Simulation summary

[r2SCAN meta-GGA] rhombohedral intermetallic La₂NiIr₃ in R-3m, rhombohedral, 193Ir Mössbauer spectrum: iridium isomer shift referenced to metallic iridium = 1.16 mm/s
[r²SCAN+rVV10] monoclinic rubidium calcium cerium sulfide Rb₃CaCe₂S₆ in C2/m, monoclinic: rubidium 4p occupation number per atom = 6.0, occupied Rb 4p band centre relative to EF = -11.13 eV, cerium 5d occupation number per atom = 2.0, cerium 4f occupation number per atom = 1.1, occupied Ce 4f band centre relative to EF = -0.90 eV, sulfur 3p occupation number per atom = 4.9
[r²SCAN+rVV10] monoclinic CaGe₃Cl₈ in Cm, monoclinic: heat of formation = -1.3 eV atom⁻¹
[r²SCAN+rVV10 shifted to the HSE06 gap] triclinic C₃₂H₂₈Br₂N₈O₂ in P-1, triclinic: direct optical absorption onset E_onset at 1 μm⁻¹ = 3.57 eV, calculated absorption threshold measured from the band-gap energy = 0.01 eV, direct optical absorption onset E_onset at 10 μm⁻¹ = 3.58 eV, absorption coefficient at 589 nm from direct transitions = 0.00 per μm, ideal solar cell efficiency for a 0.5 μm thick absorber with direct absorption only = 1.0 %
[r2SCAN meta-GGA] Zn3Ga4 in R-3: DOS(EF) = 0.35 per eV per atom
[r²SCAN+rVV10] triclinic C₉H₁₀N₂O in P-1, triclinic: atomic volume = 8 A^3/atom; vs experimental value: volume = 9.21 Å³/atom (296 K, diffraction)
[r²SCAN+rVV10] NiC6N2H4Br2 in Pmc21: magnetization = 0.11 T
[r2SCAN meta-GGA] tetragonal yttrium platinum zinc germanide YPtZnGe₂ in I-4m2, tetragonal: germanium 4s occupation number per atom = 1.4, occupied Ge 4s band centre relative to EF = -9.90 eV, germanium 4p occupation number per atom = 3.2, occupied Ge 4p band centre relative to EF = -4.15 eV